Calculated properties

compound; space group; system; method; remark; result; expt.
RuIrO4; Cmmm; -; DFT (LDA); -; theoretical band gap 0.0 eV; -
monoclinic SiC (silicon carbide); C2/m; (100) slab, 5.0 Å thick; hybrid DFT (HSE06); -; theoretical band gap 0.0 eV; bulk SiC (4H polytype, P63mc): band gap 3.26 eV
NbWCN; Pmm2; Bi substituting for W, 25% Bi; DFT (PBE); -; "length of lattice vector a 2.939 Å; cell parameter along the b axis 3.027 Å; cell length c 5.165 Å; average distance from the dopant site to its 6 nearest neighbors 2.434 Å; ΔV/V (per-atom volumes) 6.344 %"; -
orthorhombic SiGeO4; Cmmm; indium substitutional on germanium, -2.25% biaxial strain in the (001) plane ({001} in the parent tetragonal cell), 1/4 doping; DFT (PBEsol); -; "length of lattice vector a 5.926 Å; cell parameter along the b axis 5.991 Å; cell length c 2.908 Å; average distance from the dopant site to its 6 nearest neighbors 2.022 Å; ΔV/V (per-atom volumes) 2.959 %"; -
wurtzite ZnS; P63mc; (10-10) surface, 6.6 Å film; PBE+D3; doubtful: it includes the strain energy of another functional's geometry; surface energy σ 0.6 J/m^2; -
SnSSe; P21/m; sheet, 1 layer; hybrid DFT (HSE06); -; theoretical direct band gap 1.699 eV; -
AuAgSn2; -; slab model of the (10-10) surface, approx. thickness 7 Å, Si instead of the outermost Sn; DFT (LDA); -; work function φ 4.8 eV; -
L12 PtNi3; Pm-3m; (111) slab, 8.4 Å thick; PW91; -; magnetic moment per atom 0.7 Bohr magnetons per atom; -